Calculated properties

With MACE-MPA-0 (machine-learned potential), we obtain for TiW2Mo2C5 in P3m1 an elastic constant C44 of 97.03 GPa, a Poisson's ratio (Hill average) of 0.329, a longitudinal speed of sound in a polycrystal of 7.282 km/s, a transverse speed of sound in a polycrystal of 3.675 km/s and an elastic Debye temperature of 562.7 K.
Calculations on Bi1 La1 O6 Zr1 in P312, No. 149 with MACE-MPA-0 (machine-learned potential) yield an elastic constant C44 of 48.01 GPa, a Poisson's ratio (Hill average) of 0.331, a longitudinal speed of sound in a polycrystal of 5.244 km/s, a transverse speed of sound in a polycrystal of 2.639 km/s and an elastic Debye temperature of 351.9 K.
Calculations on Al1 Cu1 Ni1 Ta1 in F-43m, No. 216 with PBEsol yield an elastic constant C44 of 93.50 GPa, a Poisson's ratio (Hill average) of 0.362, a longitudinal speed of sound in a polycrystal of 5.144 km/s, a transverse speed of sound in a polycrystal of 2.390 km/s and an elastic Debye temperature of 338.1 K.
With MACE-MPA-0 (machine-learned potential), we obtain for Al6 Au1 Zn2 in P-62m, No. 189 an elastic constant C44 of 16.96 GPa, a Poisson's ratio (Hill average) of 0.403, a longitudinal speed of sound in a polycrystal of 4.165 km/s, a transverse speed of sound in a polycrystal of 1.677 km/s and an elastic Debye temperature of 220.8 K.
Calculations on Ag1 Cu1 Ge2 Sr1 in I-4m2, No. 119 with PET-OMat-S (machine-learned potential) yield an elastic constant C44 of 41.42 GPa, a Poisson's ratio (Hill average) of 0.269, a longitudinal speed of sound in a polycrystal of 4.119 km/s, a transverse speed of sound in a polycrystal of 2.316 km/s and an elastic Debye temperature of 280.2 K.
Calculations on As4 Ga5 In2 P3 in R3m, No. 160 with PET-OMat-S (machine-learned potential) yield an elastic constant C44 of 32.31 GPa, a Poisson's ratio (Hill average) of 0.251, a Vickers hardness (empirical estimate) of 5.453 GPa, a longitudinal speed of sound in a polycrystal of 4.771 km/s, a transverse speed of sound in a polycrystal of 2.751 km/s and an elastic Debye temperature of 314.7 K.
With MACE-MPA-0 (machine-learned potential), we obtain for Cs1 S2 Sb1 in R-3m, No. 166 an elastic constant C44 of 18.49 GPa, a Poisson's ratio (Hill average) of 0.297, a longitudinal speed of sound in a polycrystal of 3.815 km/s, a transverse speed of sound in a polycrystal of 2.049 km/s and an elastic Debye temperature of 218.2 K.
Calculations on B4 Ga1 P4 Sb1 in I-4, No. 82 with PET-OMAD-S (machine-learned potential) yield an elastic constant C44 of 112.7 GPa, a Poisson's ratio (Hill average) of 0.206, a Vickers hardness (empirical estimate) of 14.43 GPa, a longitudinal speed of sound in a polycrystal of 7.805 km/s, a transverse speed of sound in a polycrystal of 4.749 km/s and an elastic Debye temperature of 647.2 K.
Calculations on Br1 Cl5 Cs2 Si1 in I4mm, No. 107 with PET-OMat-S+D3(BJ) (machine-learned potential) yield an elastic constant C44 of 7.66 GPa, a Poisson's ratio (Hill average) of 0.289, a longitudinal speed of sound in a polycrystal of 2.491 km/s, a transverse speed of sound in a polycrystal of 1.357 km/s and an elastic Debye temperature of 144.4 K.
Calculations on Al4P2AsSb in I-4 with GFN1-xTB (tight binding) yield an elastic constant C44 of 43.44 GPa, a highest zone-centre vibration of the computed cell of 415.5 cm⁻¹, a Poisson's ratio (Hill average) of 0.308, a Vickers hardness (empirical estimate) of 4.727 GPa, a longitudinal speed of sound in a polycrystal of 5.728 km/s and a transverse speed of sound in a polycrystal of 3.016 km/s.
Calculations on Cd3ZnS2Te2 in R3m with Stillinger-Weber (force field) yield an elastic constant C44 of 26.13 GPa, a Poisson's ratio (Hill average) of 0.282, a longitudinal speed of sound in a polycrystal of 4.094 km/s, a transverse speed of sound in a polycrystal of 2.255 km/s and an elastic Debye temperature of 247.0 K.
Calculations on Mg1 O4 Te1 in I-4, No. 82 with MACE-MPA-0+D3(BJ) (machine-learned potential) yield an elastic constant C44 of 4.56 GPa, a Poisson's ratio (Hill average) of 0.318, a longitudinal speed of sound in a polycrystal of 2.776 km/s, a transverse speed of sound in a polycrystal of 1.435 km/s and an elastic Debye temperature of 174.0 K.
With PET-MAD-S 1.6 (machine-learned potential), we obtain for Hg7 Se2 Te5 in R3m, No. 160 an elastic constant C44 of 9.01 GPa, a Poisson's ratio (Hill average) of 0.376, a longitudinal speed of sound in a polycrystal of 2.658 km/s, a transverse speed of sound in a polycrystal of 1.185 km/s and an elastic Debye temperature of 123.0 K.
With SevenNet-0 (machine-learned potential), we obtain for Hf1 Mg1 O6 Y2 in R3, No. 146 an elastic constant C44 of 59.95 GPa, a Poisson's ratio (Hill average) of 0.291, a longitudinal speed of sound in a polycrystal of 5.817 km/s, a transverse speed of sound in a polycrystal of 3.158 km/s and an elastic Debye temperature of 445.5 K.
With HISS, we obtain for ordered Na0.5Li0.5S in P-6m2, No. 187 an elastic constant C44 of -21.14 GPa.
Calculations on Co1 Mg4 in I4/m, No. 87 with EAM (force field) yield an elastic constant C44 of 34.26 GPa, a Poisson's ratio (Hill average) of 0.377, a longitudinal speed of sound in a polycrystal of 5.113 km/s, a transverse speed of sound in a polycrystal of 2.274 km/s and an elastic Debye temperature of 279.9 K.
Calculations on Na1 O1 Rb1 in R-3m, No. 166 with PET-OMat-S (machine-learned potential) yield an elastic constant C44 of 4.60 GPa and a Poisson's ratio (Hill average) of 0.282.
With PET-OMat-S+D3(BJ) (machine-learned potential), we obtain for ordered In0.2Ga0.8As in I-4m2, No. 119 an elastic constant C44 of 44.26 GPa, a Poisson's ratio (Hill average) of 0.277, a Vickers hardness (empirical estimate) of 5.092 GPa, a longitudinal speed of sound in a polycrystal of 4.541 km/s, a transverse speed of sound in a polycrystal of 2.520 km/s and an elastic Debye temperature of 289.6 K.
Calculations on Lu2 N1 S1 in P6_3/mmc, No. 194 with PET-OMat-S (machine-learned potential) yield an elastic constant C44 of 90.73 GPa, a Poisson's ratio (Hill average) of 0.217, a longitudinal speed of sound in a polycrystal of 4.864 km/s, a transverse speed of sound in a polycrystal of 2.922 km/s and an elastic Debye temperature of 378.4 K.
Calculations on LuTaN2 in P63/mmc with MACE-MPA-0 (machine-learned potential) yield an elastic constant C44 of 197.7 GPa, a Poisson's ratio (Hill average) of 0.242, a longitudinal speed of sound in a polycrystal of 6.497 km/s, a transverse speed of sound in a polycrystal of 3.788 km/s and an elastic Debye temperature of 554.4 K.
Calculations on Hf1 Mo1 Nb2 in P4/mmm, No. 123 with PET-OMAD-S (machine-learned potential) yield an elastic constant C44 of 36.64 GPa, a Poisson's ratio (Hill average) of 0.362, a longitudinal speed of sound in a polycrystal of 4.309 km/s, a transverse speed of sound in a polycrystal of 2.004 km/s and an elastic Debye temperature of 257.4 K.
With MACE-MPA-0 (machine-learned potential), we obtain for BaLaNiO4 in I4mm an elastic constant C44 of 57.78 GPa, a Poisson's ratio (Hill average) of 0.290, a longitudinal speed of sound in a polycrystal of 4.993 km/s, a transverse speed of sound in a polycrystal of 2.717 km/s and an elastic Debye temperature of 371.1 K. When BaLaNiO4 (tetragonal K2NiF4 type, I4/mmm) is measured, the Debye temperature is 327 K (ceramic, calorimetric, low-temperature specific heat below 16 K).
With PET-MAD-S 1.6 (machine-learned potential), we obtain for Hf1 Sn1 Zr1 in P4/nmm, No. 129 an elastic constant C44 of 56.84 GPa and a Poisson's ratio (Hill average) of 0.300.
With Stillinger-Weber (force field), we obtain for ordered Hg0.25Zn0.75S0.75Se0.25 in R3m, No. 160 an elastic constant C44 of 29.85 GPa, a Poisson's ratio (Hill average) of 0.332, a longitudinal speed of sound in a polycrystal of 4.897 km/s, a transverse speed of sound in a polycrystal of 2.455 km/s and an elastic Debye temperature of 292.9 K.